Computed values

ordered K0.875Li0.125ScCl2F2 (Fmm2) (without spin polarization) was studied in r²SCAN, where its volume equals 22.0 Å³ per atom.
NaTl2F4 (C2/m) was studied in r2SCAN+rVV10, where its volume equals 17.2 Å³ per atom.
La2AlGe (I-4m2) was studied in PBE, where its volume equals 27.9 Å³ per atom.
NaSr3SbO6 (R-3c) was studied in r²SCAN, where its volume equals 14.5 Å³ per atom.
Within r2SCAN+rVV10, YZnAsO (P4/nmm) is found to have a volume of 17.0 Å³ per atom.
AlAc4Te3 (Pm-3m) was studied in r2SCAN+rVV10, where its volume equals 37.3 Å³ per atom.
As measured, ZrRuSi (P-62m) has a volume of 15.78 Å³/atom (diffraction). ZrRuSi (Pnma) was studied in PBEsol, where its volume equals 15.8 Å³ per atom.
KW4P5 (P63/mmc) was studied in PBE, where its volume equals 16.6 Å³ per atom.
As measured, NbRu (Pm-3m) has a volume of 16.14 Å³/atom (diffraction). B2 NbRu (Pm-3m) was studied in r²SCAN, where its volume equals 15.8 Å³ per atom.
Within r²SCAN, KNdCuO3 (C2/m) is found to have a volume of 15.0 Å³ per atom.
In experiments on RbTmO2 (R-3m), the volume is 16.57 Å³/atom (diffraction). RbTmO2 (R-3m) was studied in r²SCAN, where its volume equals 16.4 Å³ per atom.
KTiO2 (R-3m) was studied in PBE, where its volume equals 12.8 Å³ per atom.